Compound & Symmetry & Case & Functional & Remark & Highest phonon wavenumber at q = 0 (without LO–TO splitting) [1/cm] & observed \\
\hline
B$_{4}$P$_{3}$As & Amm2 & - & GFN1-xTB (tight binding) & without LO-TO splitting & 762 & - \\
ZnAu$_{2}$SiSeTe$_{3}$ & P1 & - & PET-MAD-S 1.6 (machine-learned potential) & without LO-TO splitting & 375 & - \\
CS2 & P42/mnm & at 1.5 GPa & rVV10 & without LO-TO splitting & 1484 & CS2 (Cmce) at ambient pressure: highest zone-centre phonon 1530 cm⁻¹ (ATR infrared) \\
Sn$_{2}$Ge$_{3}$Si$_{3}$ & Amm2 & - & SevenNet-l3i5 (machine-learned potential) & without LO-TO splitting & 333 & - \\
Pd$_{5}$Mo & P$\bar{6}$2m & - & EAM (force field) & without LO-TO splitting & 198 & - \\
Hf$_{2}$NbTe$_{3}$SSe$_{2}$ & Cm & - & rVV10 & without LO-TO splitting & 297 & - \\
C$_{5}$FeO$_{5}$ & C2/c & - & rVV10 & without LO-TO splitting & 2072 & highest zone-centre phonon 2116 cm⁻¹ (120 K, Raman spectroscopy) \\
Cd$_{4}$AuIrBa$_{2}$ & Amm2 & - & SevenNet-l3i5 (machine-learned potential) & without LO-TO splitting & 130 & - \\
PdAg$_{2}$O$_{2}$ & Immm & (010)-plane biaxial strain: +2%, cell clamped out of plane & PBEsol & without LO-TO splitting & 466 & - \\
VPd6In & P4/mmm & - & MACE-MPA-0 (machine-learned potential) & without LO-TO splitting & 211 & - \\
RuNbN & P4/nmm & - & MACE-MPA-0 (machine-learned potential) & without LO-TO splitting & 445 & - \\
C6H13ClN2 & Cmc21 & at 3 GPa & r2SCAN+D3(BJ) & without LO-TO splitting & 3211 & - \\
Mg2CuAlTe4 & I-42m & - & PET-OMat-S (machine-learned potential) & without LO-TO splitting & 292 & - \\
Ga$_{4}$Co$_{2}$Sc & R$\bar{3}$m & - & MACE-MPA-0 (machine-learned potential) & without LO-TO splitting & 271 & - \\
HfLiNaF$_{6}$ & P312 & - & PET-OMat-S (machine-learned potential) & without LO-TO splitting & 571 & - \\
Ag$_{2}$LaGeSb & P4/nmm & - & MACE-MPA-0 (machine-learned potential) & without LO-TO splitting & 184 & - \\
ReLi$_{4}$Cs$_{2}$O$_{6}$ & P$\bar{3}$m1 & - & PBEsol & without LO-TO splitting & 742 & - \\
Cu$_{2}$Pd$_{5}$Sb & I4/mmm & - & PBEsol & without LO-TO splitting & 232 & - \\
LaGe$_{4}$C$_{4}$ & P$\bar{6}$m2 & - & PET-OMAD-S (machine-learned potential) & without LO-TO splitting & 884 & - \\
Pb$_{2}$Li$_{2}$Se$_{3}$ & C2/m & - & PET-MAD-S 1.6 (machine-learned potential) & without LO-TO splitting & 361 & - \\
PbHg$_{5}$S$_{3}$Se$_{3}$ & P3m1 & - & PET-OMat-S (machine-learned potential) & without LO-TO splitting & 224 & - \\
Cd$_{2}$Pb$_{3}$Te$_{5}$ & R$\bar{3}$m & - & MACE-MPA-0 (machine-learned potential) & without LO-TO splitting & 123 & - \\
Y3Rh2CuIn3 & P-62m & - & PET-OMAD-S (machine-learned potential) & without LO-TO splitting & 187 & - \\
AlZn$_{5}$Ag$_{2}$ & Pbam & - & SevenNet-0 (machine-learned potential) & without LO-TO splitting & 211 & - \\